crystal; symmetry; system; theory; remark; result; experiment
rocksalt gallium monotelluride; -; (0 0 1) face, 8.7 Å slab; r2SCAN-L; -; electronic density of states near the Fermi level (within about 0.2 eV) 0.402 states/eV per atom; -
Mn4Ir2Rh4Pt2AlGa3; Fmm2; -; N12; doubtful: it includes the strain energy of another functional's geometry; alloy formation enthalpy from the P-4m2 parent compounds Mn2IrRh2PtAl2 and Mn2IrRh2PtGa2 -0.543 meV per atom; -
Cs3Cl2Br; P-3m1; (10-10) face, 8.6 Å slab; DFT (PBEsol); -; VBM depth below vacuum 5.17 eV; -
antiferrodistortive strontium titanium trioxide; -; -; r2SCAN meta-GGA; -; computed energy gap 2.30 eV; band gap 3.22 eV (perovskite, single crystal, 8 K, photoluminescence)